DFT results

Calculations on CuCoCr(010) surface (Imm2) (8.7 Å thick film) with PBEsol (remark: doubtful) yield a mean NN distance of 2.394 Å, a separation of the film's two opposite outermost atomic planes of 7.275 Å and a shortest nearest-neighbor distance of 2.322 Å. Calculations on an ultrathin sheet of NbBiS2Se2 (Pm) (2 monolayers) with LDA (remark: doubtful) yield an ionization potential of 5.71 eV. Experiment gives CdS (P63mc) an electron affinity of 4.5 eV (approximate value). Calculations on wurtzite CdS(11-20) surface (4.1 Å thick film) with PBE yield an EA of 3.76 eV. With r2SCAN, we obtain for the (100) surface of TaMo (Cmmm) (11.2 Å film) (remark: doubtful: it includes the strain energy of another functional's geometry) a surface formation energy of 3.46 J/m2. With r2SCAN, we obtain for the v_Si[0] defect (next to 1 Ge, 1 Si and 2 Sn) in Sn2GeSi9 (P31m) (supercell of 36 atoms) a calculated occupied-unoccupied gap of 0.000 eV. With LAK, we obtain for O3-CoLiO2(11-20) surface (7.0 Å thick film) an EA of 4.39 eV. Calculations on N substituting for As in InAs (P3m1) (1 in 18) with PBE+D3 (remark: doubtful: it includes the strain energy of another functional's geometry) yield an energy of substitution of 1.20 eV. Calculations on the Sr_Ca defect (4-fold site) in orthorhombic SnCa2 (1 in every 16 substituted) with revPBE yield an energy of substitution of 0.13 eV. Calculations on the H_i[0] defect in AlGaN2 (P3m1) (supercell of 36 atoms) with WC yield a calculated widest gap in the density of states around E_F of 2.462 eV and a calculated occupied-unoccupied gap of 0.000 eV. With HSE03, we obtain for Ge substituting for As (site 1 of 4) in In5PAs4 (R3m) (6.25% Ge) (remark: doubtful) a total spin moment m_s of the cell of 0.000 μ_B and a largest on-site spin moment of 0.000 μ_B. Calculations on the v_Mn[0] defect in beta-MnO2 (P42/mnm) (supercell of 24 atoms) with PBEsol yield a DOS within ~0.4 eV of E_F of 0.480 states/eV per atom, a spin polarisation in the vicinity of the Fermi level of -14.99 %, a total spin moment m_s of the cell of 3.46 μ_B and a largest on-site spin moment of 2.249 μ_B. Calculations on the H_i[0] defect in ferroelectric TaLiO3 (R3c) (pure-element reservoirs, 40-atom supercell) with MACE-MPA-0 (machine-learned potential) yield a formation energy of 0.60 eV. With PBE, we obtain for HgSO4(100) surface (Pmn21) (6.6 Å thick film) an ionization potential of 7.49 eV. As measured, the (110) surface of GaP (F-43m) has an electron affinity of 3.45 eV (single crystal, (110) face, cleaved surface, approximate preliminary value, photoemission). Calculations on GaP(110) surface (9.6 Å thick film) with PBE+D3 yield an EA of 4.36 eV. With PBE, we obtain for TiHfN2(10-10) surface (P-3m1) (10.7 Å thick film) a mean NN distance of 2.155 Å, a separation of the film's two opposite outermost atomic planes of 9.246 Å and a shortest nearest-neighbor distance of 2.076 Å. Calculations on wurtzite MgTe(10-10) surface (P63mc) (11.9 Å thick film) with PBE yield an EA of 3.18 eV. With PBE, we obtain for the v_Li[0] defect (10-fold site) in ZnLi2Si3 (Cm) (supercell of 24 atoms) a DOS within ~0.4 eV of E_F of 0.164 states/eV per atom. With LDA, we obtain for NiFeB2(010) surface (P21/m) (6.0 Å thick film) (remark: doubtful) a DOS within ~0.2 eV of E_F of 0.491 states/eV per atom. Calculations on the Ga_In[0] defect (site 1 of 2) in Al3GaIn2N6 (P3m1) (supercell of 36 atoms) with PBEsol+D3(BJ) yield a calculated widest gap in the density of states around E_F of 0.843 eV and a calculated occupied-unoccupied gap of 0.843 eV. With PBEsol, we obtain for the Sr_Ba defect (7-fold site) in AlBa3As3 (Cmce) (1 in every 12 substituted) a calculated widest gap in the density of states around E_F of 0.601 eV and a calculated occupied-unoccupied gap of 0.601 eV. In the lab, Co (cubic close-packed (fcc), nanocrystalline, Fm-3m) shows an ordered moment of 1.8 μB (film, 21.6 nm, for Co, 300 K, SQUID magnetometry). With r2SCAN, we obtain for Co (Fm-3m) a density of states at the Fermi level of 0.621 states/eV per atom, a mean Fermi speed of 5.589 10⁵ m/s, a spin polarisation in the vicinity of the Fermi level of -58.76 % and a largest on-site spin moment of 1.963 μ_B. With PBE, we obtain for SnSi2Ge3(100) surface (I-4m2) (d_slab = 4.1 Å, hydrogen termination) a calculated smallest direct gap of 1.416 eV. Calculations on TiHfO4(100) surface (I-4m2) (7.8 Å thick film) with HSE03 yield an EA of 3.51 eV. Calculations on Cd2ZnMgO4 (Amm2) with MACE-MPA-0 (machine-learned potential) yield a bulk modulus K of 96 GPa.